Calculated properties

crystal & symmetry & case & functional & remark & atomic volume [A^3/atom] & measured \\
\hline
calcium zirconium nickel silicide CaZrNi6Si4 & P6/mmm, #191 & - & MACE-MPA-0 (machine-learned potential) & - & 14 & - \\
B2 AlCo & Pm-3m, #221 & - & PBE & - & 12 & - \\
Pd-Hg-Zn compound PdHg2Zn & Pmm2, #25 & - & PBE & - & 19 & - \\
titanium tantalum vanadium nitride Ti2Ta2VN5 & I4mm, #107 & - & RPBE & - & 10 & - \\
titanium molybdenum vanadium nitride TiMoVN3 & Imm2, #44 & - & r²SCAN & - & 9 & - \\
strontium lead titanium oxide Sr2PbTi3O9 & P4/mmm, #123 & +0.5% biaxial strain parallel to (001) & PBE & - & 12 & - \\
beta-HgCu2I4 & - & -2.4% biaxial strain parallel to (100) & GFN1-xTB (tight binding) & - & 33 & unstrained HgCu2I4 (I-42m): volume = 32.45 Å³/atom (diffraction) \\
tantalum oxide Ta2O5 & I4/mmm, #139 & P = 4 GPa & SevenNet-l3i5 (machine-learned potential) & - & 19 & Ta2O5 (Pmmm) at ambient pressure: volume = 12.73 Å³/atom (diffraction) \\
HfSiO4 & C2/m & - & PET-OMat-S (machine-learned potential) & - & 12 & HfSiO4 (I41/amd): volume = 10.73 Å³/atom (diffraction) \\
Hf2ZrS5Te & P3m1 & +0.8% biaxial strain in the (0001) plane & PBE+D3(BJ) & - & 23 & - \\
yttrium lithium titanium oxide YLiTi2O6 & Pmn21, #31 & - & SevenNet-0 (machine-learned potential) & - & 11 & - \\
Ni-Cu-Al compound NiCuAl3 & P3m1, #156 & - & SevenNet-l3i5 (machine-learned potential) & - & 14 & - \\
Mn-Fe-Co compound MnFe4Co2 & Fmm2, #42 & -0.8% biaxial strain parallel to (001) & MEAM (force field) & - & 11 & - \\
barium aluminum titanium oxide BaAl2TiO6 & P4/mmm, #123 & P = 1.5 GPa & AM05 & - & 10 & - \\
TaNb4N5 & R-3m & - & r²SCAN+rVV10 & - & 11 & - \\
NbSnCaLiO6 & F-43m, #216 & - & MACE-MPA-0 (machine-learned potential) & - & 13 & - \\
ordered PdSn0.5Ge0.5 & Pmn21, #31 & - & LDA & - & 17 & - \\
barium tin titanium oxide Ba2SnTiO6 & Amm2, #38 & +3% uniaxial strain parallel to [010] & PBEsol & - & 14 & - \\
ordered CuS0.5Se0.5 & P3m1, #156 & +1.5% biaxial strain parallel to (0001) & PET-OMat-S (machine-learned potential) & - & 19 & - \\
iron cobalt sulfide FeCoS2 & R-3m, #166 & - & PBEsol & - & 13 & - \\
Mn-Pt compound MnPt3 & P4/mmm, #123 & - & PBE & not the ground state & 15 & MnPt3 (Pm-3m): volume = 14.83 Å³/atom (diffraction) \\
zinc-blende Si0.5Ge0.5 & - & - & AM05 & - & 22 & - \\
Cd3BN3 & P4/mmm & -1% uniaxial strain along [100] & r²SCAN & - & 13 & - \\
Zr-Mn-Al compound ZrMn4Al8 & I4/mmm, #139 & - & LDA & - & 13 & - \\